First-principles data

## Tl2ZrBr6 [C2/m]
DFT (PBEsol) results
remark: without LO-TO splitting
highest Γ-point phonon frequency: 221 1/cm

## RhRu [Pm3̄m]
optB88-vdW results
V/N: 14.5 Å3/atom

## Mg₃Te₅Zn₂ [I4̄m2]
DFT (PBEsol) results
remark: doubtful: two programs disagree under PBEsol
softest optical mode frequency at q = 0 (negative if unstable): 31.71 1/cm
optical anisotropy Δn (n_e − n_o): -0.042

## Hg₃MgS₂SeTe [Cm]
PBEsol+D3(BJ) results
remark: doubtful: it relaxed to a cell whose proportions differ from the given one's by over 8%
V/N: 25.8 Å3/atom

## Mo₈NbTa [Cmmm], biaxial ε_∥ = +1%, (001) plane
HSE06 hybrid DFT results
remark: doubtful
DOS within ~0.2 eV of E_F: 0.359 states/eV per atom

## MoRu3Cu2 [P4/mmm]
mBEEF results
calculated E_gap: 0.00 eV

## BrIP₂Sr₄ [R3̄m]
DFT (PBEsol) results
single-crystal elastic constant C13: 19.55 GPa
single-crystal elastic constant C33: 47.09 GPa
single-crystal elastic constant C44: 19.50 GPa
ν_VRH: 0.244
longitudinal acoustic velocity (polycrystalline average): 3.831 km s⁻¹
speed of sound (shear waves, polycrystal): 2.228 km s⁻¹

## CdO₄Zn₃ [R3m], under 3 GPa
DFT (PBEsol) results
remark: doubtful: the gap is so narrow that the bands may be crossed or inverted
calculated direct band gap: 0.087 eV
lab value: CdO4Zn3 (alloy, P63mc): band gap 2.46 eV (film, near-band-edge luminescence)

## BLaNPt [P4/nmm]
r2SCAN meta-GGA results
remark: doubtful
ρ_ab (phonon-limited, 300 K): 34.47 μΩ·cm
dimensionless electron–phonon coupling λ_el-ph: 0.685
electron mean free path at room temperature: 5.224 nm

## MgYPdGa [F-43m]
PET-MAD-S 1.6 (machine-learned potential) results
remark: without LO-TO splitting
highest Γ-point phonon frequency: 225 1/cm

## AgInMg₂Se₄ [I4̄2m], biaxial ε_∥ = +1.5%, (100) plane
DFT (PBEsol) results
V/N: 26.9 Å3/atom

## Cs₂GeHgS₄ [C2]
r2SCAN meta-GGA results
ΔH_f: -0.91 eV atom⁻¹

## MgSc₂Zr [P4mm]
r2SCAN meta-GGA results
density ρ: 3.594 g/cc
average nearest-neighbor distance: 3.178 Å
length of lattice vector a: 3.229 Å
c: 9.105 Å
Sc-site bond length averaged over the 12 nearest neighbours: 3.247 Å

## As₂CaMgNa₂ [P4̄m2]
DFT (PBEsol) results
remark: doubtful
hole effective mass (harmonic mean over directions): 2.104 m₀

## Ga₃Mg₂SiY₆ [I4mm], biaxial ε_∥ = -1.6%, (001) plane
r2SCAN meta-GGA results
softest optical mode frequency at q = 0 (negative if unstable): 77.95 1/cm

## tungsten diboride [Pmmn]
TM results
ΔH_f: -0.39 eV atom⁻¹

## MgPbZnSe3 [P3m1]
BLYP results
ΔH_f: -0.90 eV atom⁻¹

## TiCoAl [I4mm], -1.5% uniaxial strain along [001]
AM05 results
DOS within ~0.2 eV of E_F: 0.959 states/eV per atom
mean magnitude of the group velocity on the Fermi surface: 2.237 10⁵ m/s
ħω_p (directional average): 3.455 eV
Drude plasma frequency for light polarized in the basal plane: 3.378 eV
bare c-axis plasma frequency ω_p,c: 3.604 eV
directionally averaged resistivity–mean free path product: 11.71 10⁻¹⁶ Ω m²

## AgCuY [C2/m]
HSE06 hybrid DFT results
DOS within ~0.2 eV of E_F: 0.399 states/eV per atom

## Cs₃Li₃Sb₂ [R3̄m]
DFT (PBEsol) results
remark: without LO-TO splitting
highest Γ-point phonon frequency: 446 1/cm

## CdHg₃Se₈Zn₄ [P3m1], at the lattice parameters of CdHg₃Zn₄S₈
HSE06 hybrid DFT results
calculated direct band gap: 0.912 eV

## NiSbTa [P6₃/mmc]
PET-OMat-S (machine-learned potential) results
G_H: 32.37 GPa
VRH-averaged elastic modulus E: 90.94 GPa
ν_VRH: 0.405
longitudinal acoustic velocity (polycrystalline average): 4.083 km s⁻¹
speed of sound (shear waves, polycrystal): 1.635 km s⁻¹
Debye temperature from elastic wave velocities: 216.5 K

## gamma-TiCu [P4/nmm], +3% shear strain between [100] and [001]
TM results
DOS within ~0.2 eV of E_F: 0.611 states/eV per atom
mean magnitude of the group velocity on the Fermi surface: 3.751 10⁵ m/s
total energy per atom referenced to zero strain: 4.103 meV atom⁻¹
τ_shear: 2.906 GPa

## O₅Sc₂SeSr₃ [P4/mmm]
r2SCAN+D3(BJ)-ATM results
remark: doubtful
hole effective mass (harmonic mean over directions): 1.034 m₀

## VW2C2N [Amm2]
r2SCAN meta-GGA results
DOS within ~0.2 eV of E_F: 0.120 states/eV per atom
ħω_p (directional average): 2.104 eV
directionally averaged resistivity–mean free path product: 46.81 10⁻¹⁶ Ω m²

## AuIn₅La [P4/mmm]
SevenNet-l3i5 (machine-learned potential) results
V/N: 26.3 Å3/atom

## OSe₃Sr₄ [P4/mmm]
evGW0@PBEsol results
calculated E_gap: 3.37 eV

## PtSnTe₆Zr [Cm]
optPBE-vdW results
DOS within ~0.2 eV of E_F: 0.292 states/eV per atom

## rutile iridium(IV) oxide, [100]–[001] shear strain: +1.12%
r2SCAN meta-GGA results
softest optical mode frequency at q = 0 (negative if unstable): 179.2 1/cm

## AlIrMnTa [F4̄3m]
r2SCAN meta-GGA results
remark: doubtful: the gap is so narrow that the bands may be inverted
hole effective mass (harmonic mean over directions): 0.511 m₀

## indium monoantimonide [Cmcm]
LDA (VWN) results
calculated E_gap: 0.00 eV
lab value: InSb (F-43m): band gap 0.17 eV (298 K, direct)

## BaCuSe₃Y [Cmcm]
optB88-vdW results
remark: doubtful: it includes the strain energy of another functional's geometry
ΔH_f: -1.69 eV atom⁻¹